DFT results

Experiment gives unstrained MoCo2B4 (Immm) a volume of 8.34 Å³/atom (diffraction). According to vdW-DF-cx, MoCo2B4 [Immm] (+1.5% biaxial strain in the (010) plane) has an average volume per atom of 8.3 Å^3/atom. According to DFT (r2SCAN), hexagonal AgAuBa₂Bi₂ [P-6m2] has an average volume per atom of 33.5 Å^3/atom. At the DFT (r2SCAN) level, YAlGa2N4 [I-4] (+1.6% uniaxial strain along [001]) shows an average volume per atom of 12.7 Å^3/atom. At the MEAM (force field) level, monoclinic Fe₃Mn [C2/m] (remark: doubtful) shows an average volume per atom of 11.9 Å^3/atom.